First-principles data

* zinc-blende aluminum antimonide, (001)-plane biaxial strain: -0.8%: TPSS calculated band gap 1.25 eV; vs experiment: unstrained AlSb (zincblende, F-43m): band gap 1.6 eV (0 K)
* ZrTa2WC4 (#65): WC density of states within about 0.2 eV of the Fermi level 0.297 states/eV per atom
* NaFeHf2O6 (#38): WC (remark: not the ground state) largest spin moment on one atom 3.853 μB
* cuprous oxide (Cu2O) (#224), [111] axis strained uniaxially by -1.5%: PBE+D3 energy relative to the unstrained cell 0.125 meV/atom, uniaxial stress, positive in tension -0.139 GPa
* TiTaCo6 (#123): EAM (force field) elastic constant C44 99.14 GPa, Poisson's ratio (Hill average) 0.336, longitudinal speed of sound in a polycrystal 5.335 km/s, transverse speed of sound in a polycrystal 2.649 km/s, elastic Debye temperature 381.5 K
* CsCl-type rhodium aluminide: PET-OMat-S (machine-learned potential) longitudinal speed of sound in a polycrystal 6.260 km/s, transverse speed of sound in a polycrystal 3.404 km/s, elastic Debye temperature 474.7 K
* AlBi2FeO6 (#146): PET-OMat-S (machine-learned potential) bulk modulus 116 GPa
* 3R-silver cobalt oxide: BLYP energy of formation -0.85 eV/atom
* TiGeSiO6 (P2), -3% uniaxial strain along [010], other dimensions held: hybrid DFT (HSE06) calculated band gap 6.23 eV
* PbHgSTe (#123): SCAN density of states within about 0.2 eV of the Fermi level 0.336 states/eV per atom, mean Fermi velocity 7.197 10⁵ m/s
* FeNiTi2O6 (R3): PBE+U energy of formation -2.67 eV/atom
* Al2AsSb (P-4m2): DFT (PBEsol) lattice constant a 4.188 Å, lattice constant c 5.931 Å, density 4.000 g/cm³, mean distance to the nearest neighbour 2.535 Å
* MnSbO3 (#160), (0001)-plane biaxial strain: -1%: RPBE net moment 0.80 μB/atom
* TaNb2C3 (#12): DFT (PBEsol) density of states within about 0.4 eV of the Fermi level 0.435 states/eV per atom
* LiSrGaP2 (#119), [110] axis strained uniaxially by -1%: DFT (PBEsol) lattice constant a 3.879 Å, lattice constant c 12.72 Å, density 3.924 g/cm³, mean distance to the nearest neighbour 2.595 Å, shortest distance from Sr to its first shell of neighbours 3.210 Å, longest distance from Sr to its first shell of neighbours 3.243 Å
* LaCoSb (#194): DFT (PBE) largest spin moment on one atom 0.830 μB
* InSbSe3, sheet: DFT (LDA) hole mass (harmonic mean over directions) 0.325 m_e
* TaV2CN2 (#156): DFT (PBE) calculated band gap 0.00 eV
* barium tungstate (BaWO4) (#88), at 6 GPa: PW91 calculated smallest direct gap 4.810 eV
* WNbO4 (#187), -3% biaxial strain in (0001), no Poisson relaxation: PBE+D3(BJ) density of states within about 0.2 eV of the Fermi level 0.428 states/eV per atom, mean in-plane stress, positive in tension -20.88 GPa
* Na2PtO2 (#71), +2.4% biaxial strain in (001), no Poisson relaxation: DFT (LDA) (remark: doubtful) hole mass (harmonic mean over directions) 2.349 m_e
* boron nitride (BN) (#187), (0001)-plane biaxial strain: +1.6%: r2SCAN+rVV10 calculated smallest direct gap 4.925 eV; vs experiment: BN (hexagonal (layered), P63/mmc): smallest direct gap 6.42 eV (film, 300 K, photocurrent excitation spectroscopy)
* barium dititanate (BaTi2O5) (#5), (100)-plane biaxial strain: -1.2%: PBEsol+U calculated band gap 2.35 eV; vs experiment: unstrained BaTi2O5 (C2): band gap 3.4 eV (single crystal, optical absorption edge)
* In2GaAl3N6 (#8), (001)-plane biaxial strain: -2.4%: DFT (PBE) volume 12.1 Å³/atom
* K2NiF4-type Sr2MnO4, (001)-plane biaxial strain: +1.6%: HSEsol net moment 0.00 μB/atom
* 1T-titanium diselenide (#164): rev-vdW-DF2 mean Fermi velocity 3.748 10⁵ m/s
* BaHfAu4Al4 (#99): PET-OMat-S (machine-learned potential) elastic constant C44 22.21 GPa, Poisson's ratio (Hill average) 0.381, longitudinal speed of sound in a polycrystal 3.345 km/s, transverse speed of sound in a polycrystal 1.467 km/s, elastic Debye temperature 179.8 K
* Sb4GaVSe10 (Cm): DFT (PBE) (remark: doubtful: the gap is so narrow that the bands may be crossed or inverted) calculated band gap 0.13 eV
* In2GaSb2As (#44): PET-OMAD-S (machine-learned potential) elastic Debye temperature 207.8 K
* orthorhombic tridymite (silica) (#20), (100)-plane biaxial strain: +2%: RPBE calculated band gap 6.04 eV; vs experiment: unstrained SiO2 (phase not stated): band gap 9.0 eV (300 K)
* HfWSi2 (#47), at 3 GPa: PET-OMat-S (machine-learned potential) volume 15.7 Å³/atom
* GaAlNP (P3m1): DFT (PBEsol) energy of formation -0.54 eV/atom